Computed values

SevenNet-l3i5 (machine-learned potential) gives ordered Ta0.4Nb0.6N [#12] (at a pressure of 8 GPa) an average volume per atom of 10.7 Å³/atom. PBE gives KYMo2O6 [P4/mmm] an average volume per atom of 12.5 Å³/atom. In the lab, MgS (Fm-3m) shows a volume of 17.61 Å³/atom (diffraction). r2SCAN+D3(BJ)-ATM predicts that magnesium monosulfide [#186] has an average volume per atom of 22.4 Å³/atom. When YS (Fm-3m) at ambient pressure is measured, the volume is 20.65 Å³/atom (diffraction). PET-OMAD-S (machine-learned potential) gives rock-salt yttrium monosulphide (at a pressure of 3 GPa) an average volume per atom of 19.7 Å³/atom. PBEsol gives Ru2PdNi2Si10 [R3m] an average volume per atom of 14.3 Å³/atom. SevenNet-0 (machine-learned potential) predicts that H3MnNa [#221] (+0.75% (111) biaxial strain) (remark: not the ground state) has an average volume per atom of 9.2 Å³/atom. r2SCAN gives filled skutterudite LaOs4Sb12 (at a pressure of 6 GPa) an average volume per atom of 23.0 Å³/atom. PBE+D3(BJ) predicts that Mo3S7TeW [#156] (+1% (0001) biaxial strain) has an average volume per atom of 18.4 Å³/atom. WC predicts that ordered Si0.5Sn0.5 [#51] has an average volume per atom of 27.2 Å³/atom. PBE gives NbSi4Ti [#22] an average volume per atom of 14.5 Å³/atom. In experiments on Ag (Fm-3m), the volume is 17.06 Å³/atom (diffraction). revPBE predicts that metallic silver [#229] has an average volume per atom of 18.9 Å³/atom. rigid-ion Morse (force field) gives NiZn5O6 [P3m1] (-2% biaxial strain in the (0001) plane) an average volume per atom of 11.5 Å³/atom.